First-principles data

* 8H-SiC (P63mc), -1.6% uniaxial strain along [1-100]: GGA-PBE harmonic mean of the directional hole effective masses 0.641 m_0, energy difference ΔE with respect to the unstrained lattice 3.930 meV atom⁻¹, uniaxial stress (tension positive) -7.446 GPa; vs expt.: unstrained SiC (α, P63mc): hole mass 1 m_e (weighted average)
* Si₂P₂O (Cmc2₁): HSE06@PBE calculated energy gap 2.02 eV
* B₅N₂As₃ (Imm2), at 4 GPa: GGA-PBE first-shell B bond distance (max.) 1.760 Å, relative volume variation -2.120 %
* ZrNb₂N₃ (P3̄m1): optB88-vdW E_f -1.50 eV/atom
* LiI (P6₃mc), -1.2% biaxial strain in the (0001) plane: GGA-PBE (remark: without LO-TO splitting) highest Γ-point phonon frequency 299 cm-1; vs expt.: LiI (Fm-3m): highest zone-centre phonon 144 cm⁻¹ (film, far-infrared transmission)
* NbMoCo₆ (P6̄m2), -2.25% uniaxial strain along [0001]: LDA (VWN) (remark: doubtful) total magnetic moment per atom 0.00 μB per atom
* ordered Sn₀.₅Ge₀.₅O₂, 2D sheet: GGA-PBE mean nearest-neighbour distance 1.980 Å, vertical distance between the top and bottom atoms 2.003 Å, unit cell dimension a 3.064 Å, b 5.310 Å, ⟨d⟩ from the O site to its 3 NNs 2.032 Å
* TiBrCl (F4̄3m): PET-OMat-S (machine-learned potential) energy difference ΔE with respect to the P4/nmm ordered configuration -4.279 meV atom⁻¹
* Sr₆SnGeO₂ (Imm2): MACE-MPA-0 (machine-learned potential) mean atomic volume 26.6 Å³/atom
* LiMgGa₂Ge₂ (P3m1): GGA-PBEsol unit cell dimension a 4.386 Å, cell length c 6.547 Å, crystallographic density Dx 4.810 g/cc, mean nearest-neighbour distance 2.687 Å
* InVP₂Cl₂ (Pm): r2SCAN+rVV10 largest atomic spin magnetic moment 1.915 μ_B
* InAlPSb (Pmm2), -3% uniaxial strain along [001], other dimensions held: PET-OMAD-S+D3(BJ) (machine-learned potential) (remark: without LO-TO splitting) highest Γ-point phonon frequency 415 cm-1
* Al₄TeSe₂S (P3m1): PET-OMat-S+D3(BJ) (machine-learned potential) isotropic shear modulus μ (Hill approximation) 15.95 GPa, aggregate Young's modulus Y (VRH) 40.28 GPa, C11 88.67 GPa, C12 20.92 GPa, C13 9.01 GPa, C33 32.65 GPa
* ZrPt₃Si₃Ge (Pm), -1% biaxial strain in the (001) plane: GGA-PBEsol mean atomic volume 15.7 Å³/atom
* Ga5AlN4P2 (Cm), -2% biaxial strain in the (001) plane: MS2 mean atomic volume 13.3 Å³/atom
* AlBNSb (P6̄m2): PBE+D3 mean atomic volume 19.5 Å³/atom
* Mg₃CdZn₂O₆ (P3m1): GGA-PBE bulk modulus 113 GPa
* ordered In₀.₅Ga₀.₅N (P4/mmm), at 10 GPa: TPSS (remark: doubtful) D(E) averaged from about 0.2 eV below to about 0.2 eV above EF 0.078 states/eV per atom
* Cd4Zn4S7Se (P3m1): optB88-vdW harmonic mean of the directional hole effective masses 0.401 m_0
* Pd₂NiSn₂ (I4₁/amd): GGA-PBE total magnetic moment per atom 0.00 μB per atom
* ordered Mo₀.₇₅W₀.₂₅S₂, 2D sheet, +1.6% biaxial strain in its plane: HSE06@PBE EA 4.10 eV
* InGa₂AlO₆ (Cm): PBE+D4 effective mass of electrons 0.23 m_0
* KFeS₂ (C2/c): GGA-PBE total magnetic moment per atom 0.00 μB per atom
* SrCaZr₂O₆ (Imm2): GGA-PBE (remark: doubtful) harmonic mean of the directional hole effective masses 2.217 m_0
* W₂MoGeSi₅ (Cm), -2% uniaxial strain along [010]: SevenNet-l3i5 (machine-learned potential) mean atomic volume 13.9 Å³/atom
* Cs₂NaAlCl₆ (Fm3̄m), -1% biaxial strain in the (001) plane: SevenNet-l3i5 (machine-learned potential) energy difference ΔE with respect to the unstrained lattice 0.650 meV atom⁻¹, mean in-plane normal stress in the tension-positive convention -0.372 GPa
* Rb₂SnF₆ (P3̄m1): SevenNet-0 (machine-learned potential) mean atomic volume 18.3 Å³/atom
* TiNbO₄ (P2₁/c): revTPSS (remark: doubtful) D(E) averaged from about 0.4 eV below to about 0.4 eV above EF 0.509 states/eV per atom, spin polarisation near the Fermi level 61.14 %
* Y₂Al₅GaN₈ (P4/mmm), on the lattice of Y2Sc5GaN8: GGA-PBEsol harmonic mean of the directional hole effective masses 0.330 m_0
* Cu₃TeS₃Cl (R3m), +3% biaxial strain in the (0001) plane, other dimensions held: GGA-PBEsol (remark: doubtful) harmonic mean of the directional hole effective masses 0.638 m_0
* Na₂PdC₂ (P3̄m1), -2% biaxial strain in the (0001) plane: GLLB-SC (remark: doubtful) harmonic mean of the directional hole effective masses 0.820 m_0
* RbTlSnF₆ (P3m1), on the lattice of CsTlSnF6: GGA-PBE calculated smallest direct gap 4.920 eV